{"formula": "rhombohedral ordered Sn0.2Ge0.8Te", "sg": "R3m", "xc": "PET-OMat-S (machine-learned potential)", "V/N [A^3/atom]": 29.3}
{"formula": "tetragonal Pb3Eu", "sg": "P4/mmm", "experiment": "Pb3Eu (Pm-3m): volume 29.74 Å³/atom (diffraction)", "xc": "SevenNet-l3i5 (machine-learned potential)", "V/N [A^3/atom]": 31.1}
{"formula": "LaTaN2O", "sg": "Fmmm", "case": "-1% uniaxial strain along [010]", "xc": "PBEsol", "V/N [A^3/atom]": 12.9}
{"formula": "perovskite rubidium manganese fluoride", "sg": "Pm-3m", "case": "-4.5% biaxial strain parallel to (001)", "xc": "PBEsol", "V/N [A^3/atom]": 14.3}
{"formula": "K2CuAs", "sg": "Cmcm", "xc": "optB88-vdW", "V/N [A^3/atom]": 27.4}
{"formula": "rock-salt EuS", "sg": "Fm-3m", "case": "-1.6% uniaxial strain along [111]", "experiment": "unstrained EuS (Fm-3m): volume 26.58 Å³/atom (diffraction)", "xc": "PET-OMat-S (machine-learned potential)", "V/N [A^3/atom]": 25.1}
{"formula": "orthorhombic Al2NiRu", "sg": "Cmmm", "xc": "PW91", "V/N [A^3/atom]": 12.9}
{"formula": "orthorhombic strontium indium sulfide", "sg": "Cccm", "experiment": "SrIn2S4 (Fddd): volume 25.66 Å³/atom (diffraction)", "xc": "PET-OMat-S (machine-learned potential)", "V/N [A^3/atom]": 26.9}
{"formula": "trigonal ordered W0.75Mo0.25S0.75Se1.25", "sg": "P3m1", "xc": "SevenNet-l3i5+D3(BJ) (machine-learned potential)", "V/N [A^3/atom]": 19.0}
{"formula": "hexagonal hafnium disulfide", "sg": "P63mc", "xc": "PBE+D3(BJ)", "V/N [A^3/atom]": 21.8}
{"formula": "tetragonal InAg", "sg": "P4/mmm", "case": "+0.5% biaxial strain parallel to (100)", "xc": "PBE", "V/N [A^3/atom]": 21.3}
{"formula": "rhombohedral Na3SI", "sg": "R3m", "xc": "PW91", "V/N [A^3/atom]": 30.3}